Simulation summary

Task: estimate the HSE result for Al3 Cu1 Ga1 In1 Se8 [R3m, #160].
Answer: calculated smallest direct gap 1.004 eV

Task: estimate the r²SCAN result for La1 Se2 Tl1 [R-3m, #166].
Answer: static dielectric constant 21.2

Task: estimate the GGA-PBEsol result for As2OSeS [P1] (remark: without LO-TO splitting).
Answer: highest zone-center phonon 687 cm⁻¹

Task: estimate the r²SCAN result for ordered In0.25Ga0.75P0.5As0.5 [P3m1, #156] (at a pressure of 4 GPa).
Answer: calculated band gap 1.17 eV

Task: estimate the r2SCAN+SOC result for Ag5In [P-6m2].
Answer: volume 18.3 Å³ per atom

Task: estimate the r²SCAN result for dinickel germanide [P63/mmc, #194] (+1% isotropic strain within the (0001) plane).
Answer: lattice constant a 4.020 Å, lattice constant c 4.998 Å, density 9.023 g/cm³, mean distance to the nearest neighbour 2.380 Å, shortest distance from Ge to its first shell of neighbours 2.321 Å and longest distance from Ge to its first shell of neighbours 2.636 Å
In experiments on unstrained Ni2Ge (NiAs type, P63/mmc), a = 3.96 Å.

Task: estimate the GGA-PBEsol result for high-temperature hexagonal barium aluminate.
Answer: volume 14.8 Å³ per atom
Experimentally, it has a volume of 14.82 Å³/atom (diffraction).

Q: What does BLYP give for Ca1 Li2 Pt1 [P4/mmm, #123] (at the lattice parameters of CaPtAu2)?
A: The density of states within about 0.2 eV of the Fermi level is 0.359 states/eV per atom, the Drude plasma energy (mean over directions) is 4.122 eV, the Drude plasma energy (in the basal plane) is 3.665 eV, the Drude plasma energy (along c) is 4.909 eV, the resistivity times mean free path, ρλ (mean over directions) is 18.99 10⁻¹⁶ Ω m² and the resistivity times mean free path, ρλ (in the basal plane) is 25.39 10⁻¹⁶ Ω m².

Task: estimate the GLLB-SC result for ordered Mg0.5Zn0.5O [R3m, #160] (-1% isotropic strain within the (0001) plane) (remark: doubtful).
Answer: hole mass (harmonic mean over directions) 0.957 m_e

Task: estimate the r²SCAN result for Ag1 Na1 Se4 Y2 [P2/m, #10] (at a pressure of 2 GPa).
Answer: calculated band gap 1.86 eV

Q: What does r2SCAN+SOC give for ordered Zn0.75Cd0.25SbP [P1, #1]?
A: The energy of mixing from CdSbP and ZnSbP in the C2 structure is 6.459 meV/atom.

Q: What does r2SCAN+SOC give for manganese disilicide [P4/mmm, #123]?
A: The magnetic moment is 0.25 μB per atom.

Task: estimate the GGA-PBEsol result for rock-salt quicklime.
Answer: volume 13.6 Å³ per atom
Experimentally, it has a volume of 13.97 Å³/atom (293 K, diffraction).

Q: What does r²SCAN give for Nb3 Rh2 Ti1 [P4mm, #99] (at the lattice parameters of Hf3TiRh2)?
A: The lowest optical phonon at the zone centre (negative if imaginary) is 46.36 cm⁻¹.

Q: What does LDA give for SbSBr [C2/m] (at 4 GPa)?
A: The volume is 23.0 Å³ per atom.
In the lab, SbSBr (Pnma) at ambient pressure shows a volume of 26.75 Å³/atom (diffraction).

Task: estimate the LDA result for ordered Hg0.5Cd0.5S0.5Se0.5 [Pmm2, #25].
Answer: formation energy -0.43 eV per atom

Q: What does LAK give for Au3 Mo1 Zn2 [P4/mmm, #123]?
A: The calculated band gap is 0.00 eV.

Task: estimate the HISS result for Pd2AuZn3 [P4/mmm].
Answer: volume 14.7 Å³ per atom

Q: What does r²SCAN give for Ga1 Sn1 Ti4 [P-6m2, #187] (-4.5% isotropic strain within the (11-20) plane)?
A: The lowest optical phonon at the zone centre (negative if imaginary) is 97.65 cm⁻¹.

Q: What does PET-MAD-S 1.6+D3(BJ) (machine-learned potential) give for S1 Se2 Sr3 [P-3m1, #164]?
A: The volume is 29.2 Å³ per atom.

Q: What does PET-MAD-S 1.6 (machine-learned potential) give for Cu1 Ti2 V1 [P42/mmc, #131] (remark: without LO-TO splitting)?
A: The highest zone-center phonon is 305 cm⁻¹.

Task: estimate the r2SCAN+D3(BJ)-ATM result for O3 Ra1 Ti1 [Pm-3m, #221].
Answer: formation energy -3.31 eV per atom

Q: What does PBEsol+SOC give for Mo1 Nb1 Pd1 Ta1 [F-43m, #216]?
A: The density of states within about 0.2 eV of the Fermi level is 1.122 states/eV per atom.

Task: estimate the r²SCAN result for Ge1 Hf2 O8 Ti1 [Cmmm, #65].
Answer: formation energy -3.10 eV per atom